Simulation summary

Compound  Symmetry  System  Method  Remark  Result  expt.
MgCoNi2B  P4/mmm  -  DFT-LDA  -  energy of formation -0.25 eV per atom  -
IrPt4Al5  P4/mmm, no. 123  same cell size and shape as IrCo4Al5  DFT-LDA  -  density of states within about 0.2 eV of the Fermi level 0.318 states/eV per atom  -
GeMnSe4  C2/m, no. 12  -  r2SCAN+rVV10  -  calculated band gap 0.00 eV  -
NbWRu2Ni4Si10  C2, no. 5  -  MACE-MPA-0 (machine-learned potential)  -  bulk modulus 166 GPa  -
BaScGeF  P4/nmm, no. 129  -  r2SCAN meta-GGA  doubtful  hole mass (harmonic mean over directions) 1.125 m_e  -
Au2Ag3  P2/m, no. 10  -  SCAN  doubtful: it includes the strain energy of another functional's geometry  energy relative to the R-3m structure -11.15 meV/atom  -
C6H6N2O2S  P-1, no. 2  -  HSE06+D3(BJ)  doubtful  hole mass (harmonic mean over directions) 4.424 m_e  -
Nb3B2  P4/mbm, no. 127  (001) biaxial strain, ε = +2.4%  r2SCAN meta-GGA  -  strain normal to the (001) plane -1.240 %  -
LiHf2Cl6  P-31m, no. 162  -  HSE06 hybrid DFT  -  energy of formation -1.58 eV per atom  -
TiIrSi  Pnma, no. 62  under an applied pressure of 10 GPa  r2SCAN meta-GGA  -  density of states within about 0.4 eV of the Fermi level 0.587 states/eV per atom  -
PdPt4Ni3  I4/mmm, no. 139  -  PBEsol+DMFT  -  largest lasting moment of a d shell in the paramagnet 0.444 μB; largest instantaneous moment of a d shell 1.078 μB; mass enhancement of the quasiparticles 1.607  -
HfSHCl  R3m, no. 160  -  rVV10  without LO-TO splitting  top optical phonon 1324 cm⁻¹  -
Cd6S2SeTe3  Cm, no. 8  (001) biaxial strain, ε = +1%  PET-OMAD-S+D3(BJ) (machine-learned potential)  -  volume 28.9 Å³ per atom  -
wadsleyite (Mg2SiO4)  Imma, no. 74  (001) biaxial strain, ε = +3.6%  rigid-ion Morse (force field)  -  energy relative to the unstrained cell 21.90 meV/atom; mean in-plane stress, positive in tension 9.157 GPa  -
AuInGeSe2S2  C2, no. 5  [100] axis strained uniaxially by -1.6%  HSE06 hybrid DFT  -  calculated smallest direct gap 1.729 eV; hole mass (harmonic mean over directions) 0.346 m_e; energy relative to the unstrained cell 1.616 meV/atom; uniaxial stress, positive in tension -1.242 GPa  -
AgAuSnO2  C2/c, no. 15  same cell size and shape as AgAuPbO2  r2SCAN meta-GGA  -  bulk modulus 44 GPa  -
MgLa2Zn3  P4/mmm, no. 123  -  AM05  -  density of states within about 0.2 eV of the Fermi level 0.829 states/eV per atom  -
Y3PdNiCuGa3  P-6  -  GGA-PBEsol  -  lowest optical phonon at the zone centre (negative if imaginary) 102.4 cm⁻¹  -
MnCo2Pd9  P4/mmm  -  PET-OMat-S (machine-learned potential)  -  bulk modulus 150 GPa  -
MnNi2As  P4/mmm, no. 123  -  SOGGA11  doubtful: it includes the strain energy of another functional's geometry  energy of formation -0.23 eV per atom  -
Pd3Sn  Fm-3m, no. 225  -  PET-MAD-S 1.6 (machine-learned potential)  doubtful: the cell is unstable against strain in DFT  elastic constant C11 128.9 GPa; elastic constant C12 152.9 GPa; elastic constant C44 71.15 GPa  -
NbPtAl  P-62m, no. 189  -  PET-OMAD-S (machine-learned potential)  -  volume 15.7 Å³ per atom  -
Ag3SO4F  P-43m, no. 215  -  SevenNet-0 (machine-learned potential)  -  volume 14.7 Å³ per atom  -
Ir5Cu  P4/mmm, no. 123  -  PET-OMAD-S (machine-learned potential)  -  volume 13.7 Å³ per atom  -
Na2BaSiSe4  I-42m  -  r2SCAN meta-GGA  -  volume 28.1 Å³ per atom  -
Ba3GeO  Pm-3m, no. 221  -  r2SCAN meta-GGA  -  density 5.368 g/cm³; mean distance to the nearest neighbour 2.907 Å; lattice constant a 5.370 Å; mean distance from the Ge site to its 12 nearest neighbours 3.797 Å  -
β-SnSe  Cmcm  -1% uniaxial strain along [001]  r2SCAN+rVV10  -  volume 26.4 Å³ per atom  unstrained SnSe (Fm-3m): volume 27.27 Å³/atom (diffraction)
Zr3TiO8  P-43m  -  GGA-PBEsol  -  shear modulus (Hill average) 52.03 GPa; Young's modulus (Hill average) 145.0 GPa; elastic constant C11 392.8 GPa; elastic constant C12 142.3 GPa; elastic constant C44 26.16 GPa  -
Al6PSb5  Pmmm, no. 47  under an applied pressure of 6 GPa  r2SCAN meta-GGA  -  lattice constant a 3.134 Å; lattice constant b 6.997 Å; lattice constant c 10.58 Å; density 5.737 g/cm³; mean distance to the nearest neighbour 2.810 Å; shortest distance from P to its first shell of neighbours 2.569 Å  -
CuAuLi8  I41/a, no. 88  -  CHGNet 0.3.0 (machine-learned potential)  -  volume 16.1 Å³ per atom  -
Ga2AsBi  I-42d, no. 122  under an applied pressure of 4.5 GPa  r2SCAN meta-GGA  -  volume 25.2 Å³ per atom  -
Ni3Fe  I4/mmm  -  r2SCAN+SOC  -  net moment 1.24 μB per atom  Ni3Fe (Cu3Au type, Pm-3m): saturation moment per atom 1.2 μB (0 K, ordered state)